Calculated properties

At the LDA level, MgMn2O4 in No. 227 shows a mean density of states in a window of roughly ±0.4 eV centred on EF of 0.541 states/eV per atom, a spin polarisation near the Fermi level of -93.44 % and a maximum atom-resolved spin moment of 1.920 μ_B.

According to PBE, As2GaHgZn in No. 10 has a lattice constant a of 5.454 Å, a b of 3.671 Å, a lattice parameter c of 5.759 Å, a D_calc of 7.261 g cm⁻³, an average nearest-neighbour interatomic distance of 2.716 Å and a β (conventional cell) of 105.7 degrees.

According to r2SCAN, Al7CoPt4 in No. 10 (under an applied pressure of 4 GPa) has a cell volume per atom of 16.4 A^3/atom.

At the PBE level, AlO3Sc in No. 160 shows a cell volume per atom of 10.6 A^3/atom. Experiment gives AlO3Sc (Pnma) a volume of 9.30 Å³/atom (293 K, diffraction).

According to MACE-MPA-0+D3(BJ) (machine-learned potential), ordered MoSe1.5Te0.5 in No. 156 (-3% equibiaxial strain in (0001)) has an E_strain of 21.13 meV atom⁻¹ and a half-trace of the in-plane stress tensor (compression negative) of -5.694 GPa.

According to PBEsol, Fe3NiO4 in No. 47 (+2% (001) biaxial strain, out-of-plane dimension fixed) (remark: doubtful) has a mean density of states in a window of roughly ±0.2 eV centred on EF of 1.024 states/eV per atom, a spin polarisation near the Fermi level of -49.44 % and an E_strain of 30.91 meV atom⁻¹.

At the vdW-DF-cx level, Cd3S2SnTe2 in No. 123 (under an applied pressure of 1 GPa) shows a mean density of states in a window of roughly ±0.2 eV centred on EF of 0.191 states/eV per atom.

At the PBE level, Cu3Ni3Sn2 in No. 25 (+1% equibiaxial strain in (001)) shows a distance from copper to the furthest atom in its first coordination sphere of 2.848 Å.

According to PW91, CdZnS2 in P3m1 (+2% uniaxial strain along [11-20]) has a hole effective mass (harmonic mean over directions) of 0.406 m_e, an E_strain of 1.663 meV atom⁻¹ and a σ_uniaxial (tensile > 0) of 1.122 GPa.

At the MACE-MPA-0 (machine-learned potential) level, MgO3Zn2 in No. 8 (uniaxial strain ε = -2% along [010]) shows a cell volume per atom of 12.2 A^3/atom.

According to PBE, C2PbSi in No. 156 (-1% equibiaxial strain in (10-10)) has an E_strain of 2.977 meV atom⁻¹ and a half-trace of the in-plane stress tensor (compression negative) of -3.386 GPa.

According to PBE+D3(BJ), BeGeS3 in R3m (-0.8% biaxial strain in the (0001) plane) has a relative change in the (0001) interplanar spacing of 0.303 %.